Task: estimate the PBEsol result for ordered Ge0.2Si0.8C (space group I-4m2) (remark: doubtful).
Answer: directionally averaged hole effective mass (harmonic mean) 0.465 m_0

Task: estimate the PBEsol result for GaAl2BN4 (space group Cm).
Answer: formation energy from the elements -1.02 eV atom⁻¹

Q: What does rigid-ion Morse (force field) give for SnTiO4 (space group I4_1md)?
A: The atomic volume is 11.2 A^3/atom.

Task: estimate the Tersoff (force field) result for Ge5Si7 (space group P3m1) (+2% uniaxial strain along [1-100]).
Answer: strain energy E_s 3.739 meV per atom and σ (uniaxial, tension positive) 2.850 GPa

Task: estimate the r2SCAN+D3(BJ) result for SnBr4 (space group P2_1/c) (+0.75% shear strain between [010] and [001]).
Answer: average nearest-neighbor distance 2.455 Å, minimum distance from Sn to its nearest neighbors 2.452 Å and distance from tin to the furthest atom in its first coordination sphere 2.458 Å

Q: What does PBE+U give for Na6MnV2F18 (space group P1)?
A: The formation energy from the elements is -3.00 eV atom⁻¹.

Task: estimate the SCAN result for Ga3N2As (space group Imm2).
Answer: mean density of states in a window of roughly ±0.2 eV centred on E_F 0.033 states/eV per atom

Task: estimate the vdW-DF-cx result for CuMnSb (space group I-4m2) (remark: doubtful: it includes the strain energy of another functional's geometry).
Answer: formation energy from the elements 0.28 eV atom⁻¹

Task: estimate the PBEsol result for a free-standing 2D crystal of GaS (remark: without LO-TO splitting).
Answer: top zone-centre optical mode 355 1/cm

Q: What does GFN1-xTB (tight binding) give for Ga7AlP8 (space group P3m1) (-3% biaxial strain in the (0001) plane)?
A: The atomic volume is 21.3 A^3/atom.

Task: estimate the GFN1-xTB (tight binding) result for TiO2-B.
Answer: atomic volume 10.6 A^3/atom
When TiO2 (P42/mnm) is measured, the volume is 10.41 Å³/atom (diffraction).

Q: What does PBE give for LuSi2TaO8 (space group I-4) (+2.4% biaxial strain in the (001) plane) (remark: doubtful)?
A: The directionally averaged hole effective mass (harmonic mean) is 1.545 m_0.